Computed values

When spinel CdIn$_2$S$_4$ is calculated with r²SCAN+D3, the atomic volume is 22.9 Å^3/atom. Measurements on CdIn2S4 (Fd-3m) find a volume of 22.48 Å³/atom (diffraction).